With LDA, we obtain for Ba2MgS2Br2 (I4/mmm) (remark: doubtful: it includes the strain energy of another functional's geometry) a formation enthalpy of -2.16 eV per atom.

Calculations on triclinic MgZn3CdTe5 (P1) with GGA-PBEsol yield an arithmetic mean of the Voigt and Reuss shear moduli of 18.44 GPa, a Young's modulus (Voigt–Reuss–Hill average) of 48.69 GPa, a highest Gamma-point phonon wavenumber of the calculated cell of 251.7 cm-1, a mixing enthalpy with respect to I-4 MgZn4Te5 and I-4 MgCd4Te5 of 1.845 meV per atom, a Poisson's ratio (Voigt–Reuss–Hill average) of 0.320 and a longitudinal sound speed in the polycrystalline material of 3.608 km s⁻¹.

With r²SCAN, we obtain for tetragonal Li2AuCu3 (P4/mmm) (in the Pd2AuCu3 lattice) a nearest-neighbor distance averaged over all atoms of 2.583 Å and an average Li-site bond length (14 nearest neighbors) of 2.762 Å.

Calculations on monoclinic ScInAl2N4 (C2/m) ((001) in-plane biaxial strain of +2%, no out-of-plane cell relaxation) with BLYP yield a computed lowest direct bandgap of 2.082 eV.

With LDA, we obtain for TiPdB (P-3m1) a DOS near EF (about ±0.2 eV) of 0.393 states/eV per atom.

Calculations on orthorhombic YScAg2S4 (Cmm2) with r²SCAN yield a CBM effective mass of 1.08 mₑ.

With r²SCAN, we obtain for In2AlBAs4 (Amm2) (at 1 GPa) (remark: without LO-TO splitting) a highest-frequency Γ mode without LO–TO splitting of 529 cm-1.

With r²SCAN, we obtain for trigonal SrSnF6 (P312) (+3.6% [11-20]/[1-100] shear strain) a frequency of the lowest Γ-point optical mode (negative values denote imaginary frequencies) of 50.94 cm-1, an ε∞ (isotropic average) of 1.974 and a zero-frequency electronic refractive index (directional average) of 1.405.

With r2SCAN+SOC, we obtain for LaCd2SnGe (I4mm) a volume of 25.1 A^3/atom.

Calculations on monoclinic CoC2N2S2 (C2/m) (external pressure of 1 GPa) with rVV10 (remark: doubtful; without LO-TO splitting) yield a highest-frequency Γ mode without LO–TO splitting of 2117 cm-1.

Calculations on γ-Nb4N3 with HSE yield a DOS near EF (about ±0.2 eV) of 0.307 states/eV per atom.

With HSE03, we obtain for half-Heusler ZrIrSb (-1.2% (001) biaxial strain) a computed bandgap of 1.86 eV. When unstrained ZrIrSb (F-43m) is measured, the optical gap is 1.9 eV (diffuse reflectance).